{"formula": "BaMnOsO₆", "sg": "P312, #149", "case": "(0001) biaxial strain, ε∥ = -4.5%, ε⊥ = 0", "xc": "HSEsol", "calculated band gap [eV]": 0.0}
{"formula": "Heusler TiRu2Ga", "sg": "Fm-3m", "xc": "LDA", "calculated band gap [eV]": 0.0}
{"formula": "Sr₂Cu₃O₅", "sg": "Cmmm, #65", "case": "+1.6% [100] uniaxial strain, lateral dimensions fixed", "xc": "HSE06", "calculated band gap [eV]": 0.0}
{"formula": "BeZn₃Cd₆S₂Te₈", "sg": "P1, #1", "xc": "HSE06", "calculated band gap [eV]": 1.6}
{"formula": "Sc₆Ru₃Pt₂", "sg": "Immm, #71", "xc": "r2SCAN+SOC", "calculated band gap [eV]": 0.0}
{"formula": "C22H12S4", "sg": "P-1", "case": "at 3 GPa", "xc": "HSE06+D3", "calculated band gap [eV]": 2.1}
{"formula": "TiPdGe", "sg": "Pnma, #62", "case": "(100)-plane biaxial strain: -1%", "xc": "vdW-DF3-opt1", "calculated band gap [eV]": 0.0}
{"formula": "GeF₄", "sg": "I4̄3m, #217", "xc": "HSE06+D3", "calculated band gap [eV]": 8.2}
{"formula": "Sn₂Ge₃Se₅", "sg": "Immm, #71", "lab value": "Sn0.40Ge0.60Se (Pnma): band gap 1.05 eV (nanostructure, diffuse reflectance)", "xc": "vdW-DF2", "calculated band gap [eV]": 0.2}
{"formula": "SnSSe", "sg": "P6₃mc, #186", "case": "(0001)-plane biaxial strain: +3%", "lab value": "SnSSe (alloy, P-3m1): band gap 1.59 eV (nanostructure, diffuse reflectance)", "xc": "GW (G₀W₀@PBE)", "calculated band gap [eV]": 1.2}
{"formula": "HgO", "sg": "P3221", "lab value": "HgO (Pnma): band gap 1.9 eV (powder)", "xc": "rev-vdW-DF2", "remark": "doubtful", "calculated band gap [eV]": 1.1}
{"formula": "Sr₃Al", "sg": "P4/mmm, #123", "xc": "LDA", "calculated band gap [eV]": 0.0}
{"formula": "Pb₄Cd₂Se₃Te₃", "sg": "Cm, #8", "case": "P = 4.5 GPa", "xc": "PBEsol", "remark": "doubtful: the gap is so narrow that the bands may be crossed or inverted", "calculated band gap [eV]": 0.1}
{"formula": "YbRuS₃", "sg": "Pnma, #62", "xc": "r2SCAN+rVV10", "calculated band gap [eV]": 0.0}
{"formula": "Nb₃MnSi₂Sn₂", "sg": "P6̄m2, #187", "case": "at the lattice parameters of Nb₃TiSi₂Sn₂", "xc": "HSEsol", "calculated band gap [eV]": 0.0}
{"formula": "CO₂", "sg": "Cc, #9", "xc": "v2-sregTM", "calculated band gap [eV]": 7.5}
{"formula": "Ca₂BiInS₅", "sg": "Cmc2₁, #36", "case": "P = 4 GPa", "xc": "PBEsol", "calculated band gap [eV]": 1.5}
{"formula": "Li₂ThBi₂", "sg": "P3̄m1, #164", "case": "P = 3 GPa", "xc": "PBEsol", "calculated band gap [eV]": 0.3}
{"formula": "CaScSb2", "sg": "I4/mmm", "case": "+2.4% biaxial strain in the (001) plane", "xc": "r²SCAN", "calculated band gap [eV]": 0.0}
{"formula": "LuSbO₄", "sg": "P2₁/c, #14", "case": "at the lattice parameters of LuBiO₄", "xc": "DD-RSH-CAM", "calculated band gap [eV]": 5.0}
{"formula": "LaTaSbO₆", "sg": "P312, #149", "case": "at the lattice parameters of LaRuSbO₆", "xc": "PBEsol", "calculated band gap [eV]": 0.0}
{"formula": "Ba₂PtCu", "sg": "R3m, #160", "case": "(0001)-plane biaxial strain: -2.25%", "xc": "r²SCAN", "calculated band gap [eV]": 0.0}
{"formula": "RuCoAg₂Al₆", "sg": "P3m1, #156", "xc": "HSE12", "calculated band gap [eV]": 0.0}
{"formula": "Al", "case": "[001], [110] shear strain component = +2.25%", "lab value": "unstrained Al (Fm-3m): band gap 0 eV (a metal, no gap)", "xc": "HSE06", "calculated band gap [eV]": 0.0}